GGA-PBEsol predicts that the (110) surface of Ti4Nb4Rh [I4/mmm] (13.6 Å film) has a surface energy per unit area of 2.27 J/m^2. LAK gives W_{Te} (q = 0) (site 2 of 2) in MoW₂Se₂Te₄ [No. 187] (36-atom supercell) a calculated energy of the lowest unoccupied state relative to the highest occupied state of 0.000 eV. sX-LDA gives Pb_{Ge} in Ga₂Na₂GeS₆ [No. 43] (1-in-4 replacement) a calculated largest energy gap near the Fermi level of 2.483 eV and a calculated energy of the lowest unoccupied state relative to the highest occupied state of 2.483 eV. In the lab, undoped Ga2Na2GeS6 (orthorhombic, Fdd2) shows a band gap of 3.1 eV. GGA-PBEsol gives Pb₃TeO₄I₂ [No. 38] a formation enthalpy of -1.12 eV atom⁻¹. OFR2 predicts that O_{N} (next to 3 Ta and 3 V) in ordered Ta₀.₅Nb₀.₅VN₂ [No. 187] (1-in-16 replacement) (remark: doubtful: it includes the strain energy of another functional's geometry) has a substitution energy E_sub of -0.95 eV. HSE predicts that NbBiBa₂O₆ [No. 146] has a calculated largest energy gap near the Fermi level of 4.010 eV and a calculated energy of the lowest unoccupied state relative to the highest occupied state of 4.010 eV. In the lab, NbBiBa2O6 (double perovskite, R-3) shows a band gap of 2.8 eV (film, 300 K, UV-vis-NIR absorption). GGA-PBEsol gives the (1 1 0) facet of CuSc₄Mg₃ [No. 123] (film thickness 4.6 Å) a work function of 3.51 eV. DFT-LDA gives Zr_{Bi} (site 3 of 3) in InBi₃Te₆ [No. 8] (1-in-9 replacement) (remark: doubtful: the moment doesn't fit the electron count, so bands are partly filled on this k-mesh) a net μ_spin per cell of 0.769 μB and a highest spin magnetic moment among all atomic sites of 0.047 μB. GGA-PBEsol gives Vac_{Ga} (q = 0) (next to 8 Ga and 4 Mg) in ordered Mg₀.₅Zn₀.₅Ga₃ [No. 123] (32-atom supercell) a density of states within about 0.4 eV of the Fermi energy of 0.378 states/eV per atom. HSE12s gives MgCu2-type Al₂Tb a density of states within about 0.4 eV of the Fermi energy of 1.135 states/eV per atom, a spin polarization ratio near the Fermi energy of -74.86 % and a highest spin magnetic moment among all atomic sites of 7.220 μB. r²SCAN predicts that the (1 1 0) facet of IrTaSi [No. 62] (film thickness 6.5 Å) has a calculated band-gap energy of 0.00 eV. GGA-PBEsol gives Au_{Ru} in Ru₂SrGeAs [No. 107] (1-in-10 replacement) a density of states within about 0.4 eV of the Fermi energy of 0.403 states/eV per atom. r²SCAN gives CaIr2In7 [I4/mmm] a cell volume per atom of 22.8 Å3/atom. PET-OMat-S+D3(BJ) (machine-learned potential) predicts that Pb_{Sb} in Nb₃Sb₂Te₅ [No. 217] (1-in-8 replacement) has a substitution energy E_sub of 0.63 eV. PBEsol+DMFT gives LiLa2FeO6 [R-3] (remark: not the ground state) a maximum dynamically screened moment of a d shell in the paramagnetic state of 2.836 μB and a maximum short-time (τ = 0) d-shell moment of 3.107 μB. HSEsol gives the (1 0 0) facet of ordered Cd₀.₄Hg₀.₄Zn₀.₂Te [No. 119] (film thickness 9.1 Å) an electron affinity (EA) of 3.99 eV.